Compound; Space group; System; Method; Remark; Result; experiment
KVO3; Pbcm, orthorhombic; -; r2SCAN+U; -; "shear modulus 11 GPa; Young's modulus 31 GPa"; -
SrMgIn3; I-4m2, tetragonal; -; anisotropic Eliashberg theory in r2SCAN; -; superconducting temperature by anisotropic Eliashberg theory in r2SCAN, with any correction for spin-orbit coupling 0.0 K; -
Sb4Te3; R-3m, rhombohedral; gap: HSE06, wavelength: 193, period: 100, width: 30, height: 150; r2SCAN, with independent particles; -; "film's refractive index n at 193 nm 1.34; film's extinction coefficient k at 193 nm 1.58"; -
AlSb; -; -; r2SCAN+rVV10, Reuss's bound at 300 K; -; Reuss bulk modulus at 300 K by r2SCAN with dispersion forces 56.3 GPa; bulk modulus 58 GPa (zincblende)
HoPO4; I41/amd; -; r2SCAN+rVV10; -; "shear modulus 71 GPa; Young's modulus 187 GPa"; Young's modulus 170 GPa (polycrystal, 98% dense)
CaHo2ZrN4; Fmm2, orthorhombic; -; r2SCAN meta-GGA; -; "largest coupling of a longitudinal thickness vibration 21.8 %; largest longitudinal piezoelectric strain coefficient 35.6 pC/N; largest longitudinal piezoelectric stress coefficient 4.74 C/m²; largest transverse coefficient e31,f of a clamped film 4.83 C/m²; largest longitudinal piezoelectric voltage coefficient 62.7 mV m/N; largest harvesting figure e31,f²/ε 43.3 GPa"; -
Ni2V2O7; P2_1/c, monoclinic; gap: HSE06, wavelength: 193, period: 100, width: 30, height: 150; an index that was given by hand; with an index that was given by hand; "wire-grid extinction ratio at 193 nm 33.1 dB; wire-grid transmittance at 193 nm 23 %; film's refractive index n at 193 nm 2.73; film's extinction coefficient k at 193 nm 1.64"; -
Tl2TiO3; Pnma, orthorhombic; -; QSGW; -; least direct gap by QSGW 4.28 eV; -
YCrO3; Pnma; -; Boltzmann equation in r2SCAN; without scattering by spins; "ratio of the lattice thermal conductivity in r2SCAN at 300 K in the best direction to that in the worst 1.02; lattice thermal conductivity in r2SCAN at 300 K in the worst direction 9.59 W/(m K); mean lattice thermal conductivity at 300 K by the Boltzmann equation in r2SCAN 9.66 W/(m K)"; -
Sb2SeS2; R-3m, rhombohedral; -; strained cells' levels (r2SCAN, without spin-orbit coupling); -; electrons' deformation potential 4.8 eV; -
BeGeN2; Pna2_1, orthorhombic; -; r2SCAN meta-GGA; -; volume 9.2 Å³ per atom; -
4H-ZnS; P6_3mc, hexagonal; -; r2SCANh; -; calculated band gap 3.41 eV; band gap 3.85 eV (4H)
Pt3Ag4; C2/m, monoclinic; -; the Boltzmann equation for a metal (on r2SCAN's electron-phonon coupling, with PBEsol's spin-orbit correction); -; "mean free path of electrons at 300 K in r2SCAN, with any correction for spin-orbit coupling 16.4 nm; phonon-limited resistivity at 300 K in r2SCAN, with any correction for spin-orbit coupling 9.04 μΩ cm; resistivity at 300 K of a square wire 8 nm wide in r2SCAN, with any correction for spin-orbit coupling 14.1 μΩ cm; Drude lifetime of the electrons at 300 K in r2SCAN, with any correction for spin-orbit coupling 22.5 fs; ratio of the highest to the lowest resistivity by direction 2.07; phonon-limited resistivity at 300 K along the best direction 6.59 μΩ cm"; -
3R-CaSi2; R-3m; (10-11) surface; r2SCAN+rVV10; -; work function 4.17 eV; -
BaCu2V2O8; I-42d, tetragonal; -; r2SCAN+U; -; energy of formation -2.14 eV per atom; -
Au4GeO4; P4_2/n, tetragonal; -; r2SCAN meta-GGA; -; energy of formation -0.47 eV per atom; -
Pr2SeS2; P-3m1, trigonal; -; Boltzmann equation in r2SCAN; -; "share of the lattice thermal conductivity that is tunnelling between modes at 300 K by the Boltzmann equation in r2SCAN 4.95 %; ratio of the best direction's lattice thermal conductivity to the worst's at 300 K by the Boltzmann equation in r2SCAN 1.21; lattice thermal conductivity in its worst direction at 300 K by the Boltzmann equation in r2SCAN 1.93 W/(m K); mean width of the phonons, as a share of their frequency, at 300 K by the Boltzmann equation in r2SCAN 2.96 %; mean lattice thermal conductivity in r2SCAN at 300 K 2.07 W/(m K)"; -
double perovskite Ba2InTaO6; -; -; r2SCAN0; without LO-TO splitting; top optical phonon 851 cm⁻¹; -
Ni7PdGe8; P-1, triclinic; -; r2SCAN meta-GGA; -; energy of formation -0.27 eV per atom; -
Zr4Pt2N; Fd-3m, cubic; -; r2SCAN+rVV10; -; volume 17.4 Å³ per atom; -
Al2MoO6; P4_2/mnm, tetragonal; -; r2SCAN+U; -; share of the heat-carrying phonons' scattering that is by four-phonon collisions at 300 K by the Boltzmann equation in r2SCAN+U 4.1 %; -
K2BaO2; P-3m1, trigonal; -; Boltzmann equation in r2SCAN; -; mean width of the phonons, as a share of their frequency, at 300 K by the Boltzmann equation in r2SCAN 15.13 %; -
Ge4TeS3; P-1; (001) surface; r2SCAN+rVV10; -; ionization potential 4.45 eV; -
Pr2CuFeO6; P2_1/c, monoclinic; -; r2SCAN+U; 4f levels left out; "calculated Kane energy of the transition across the least direct gap 1.04 eV; calculated height of the onset of absorption above the band gap 0.35 eV; birefringence at 589 nm 0.048; refractive index at 589 nm 1.74"; -
Cu3SbSe4; I-42m, tetragonal; -; r2SCAN meta-GGA; -; "root-mean-square Fermi velocity 3.37 10⁵ m/s; plasma frequency along a 1.90 eV; plasma frequency along b 1.90 eV; plasma frequency along c 1.48 eV"; -
YMoC2 (001); Pnma, orthorhombic; -; DFT (PBEsol); -; work function 4.53 eV; -
Cu2MgSnTe4; I-42m, tetragonal; temperature: 600, carriers: electrons, doping: 19; phonons at Γ and the response to a field (r2SCAN+rVV10); -; "static permittivity, as AMSET was given it 13.6; polar phonon's effective energy 24 meV"; -
TlThF5; P21/c; -; r2SCAN+rVV10; -; "density 7.91 g/cm³; energy above competing phases -8 meV/atom; cohesive energy 5.67 eV/atom"; -
Ti3MoNi; Cmcm, orthorhombic; -; r2SCAN meta-GGA; -; "ratio of the second-greatest to the greatest of the three principal plasma energies 1; share of sunlight that a flat surface absorbs 36 %; transmittance of daylight through a film 10 nm thick 15 %; plasmonic quality −ε1/ε2 at 633 nm 0.11; reflectance at 633 nm 63 %; contrast of the reflectance between polarisations at 633 nm 1 points"; -
Cu2(PO4)F; C2/c, monoclinic; -; r2SCAN+U; -; energy of formation -1.80 eV per atom; -
LaAs2; P2_1/c, monoclinic; -; r2SCAN+rVV10; -; "lattice thermal conductivity along a at 300 K by the Boltzmann equation in r2SCAN 5.03 W/(m K); lattice thermal conductivity along b at 300 K by the Boltzmann equation in r2SCAN 3.93 W/(m K); lattice thermal conductivity along c at 300 K by the Boltzmann equation in r2SCAN 4.67 W/(m K); free path beyond which half of the heat is carried at 300 K by the Boltzmann equation in r2SCAN 37.6 nm; mean lattice thermal conductivity with one isotope of each element at 300 K by the Boltzmann equation in r2SCAN 4.58 W/(m K); share of the heat-carrying phonons' scattering that is by four-phonon collisions at 300 K by the Boltzmann equation in r2SCAN 4.2 %"; -
Te4O9; R-3, rhombohedral; -; r2SCAN+rVV10, at 300 K with vibrations; -; volume at 300 K with vibrations by r2SCAN 14.12 Å³ per atom; volume 13.97 Å³/atom (diffraction)